First-principles data

Calculations on orthorhombic tin(II) sulfide in Pnma, No. 62 with QSGW yield a smallest direct gap from quasiparticle self-consistent GW of 1.51 eV. As measured, SnS (Pnma) has a smallest direct gap of 1.3 eV (alpha-SnS, orthorhombic Pnma, single crystal, 300 K, spectroscopic ellipsometry).
With DFT (r2SCAN), we obtain for hexagonal Hf5Al3C in P6_3/mcm, No. 193 a volume per atom of 18 Å^3/atom.
Calculations on tetragonal Y2IrO6 in P4_2/mnm, No. 136 with hybrid DFT (HSE06) yield a theoretical E_gap of 1.8 eV.
With r2SCAN+rVV10, we obtain for tetragonal Hg32Be6GeTcSe40 in P-4, No. 81 a theoretical E_gap of 0.2 eV.
Calculations on a neutral vacancy on the O sublattice (V_O) in orthorhombic silver metagermanate in P2_12_12_1, No. 19 with DFT (r2SCAN) yield a change in net magnetic moment per vacancy of 0.00 μ_B.
Calculations on orthorhombic TiTa3S6 in Cmcm, No. 63 with r2SCAN+rVV10 yield an E_form of -1.4 eV/atom.
Calculations on HfNbN2 in P-3m1 with DFT-PBEsol yield an elastic shear modulus of 141 GPa and an elastic modulus of 365 GPa.
Calculations on the (10-17) face of rhombohedral Zr3Ni6Al2 in R-3m, No. 166 (nonmagnetic calculation) with DFT (r2SCAN) yield a surface energy γ of 2.0 J/m^2.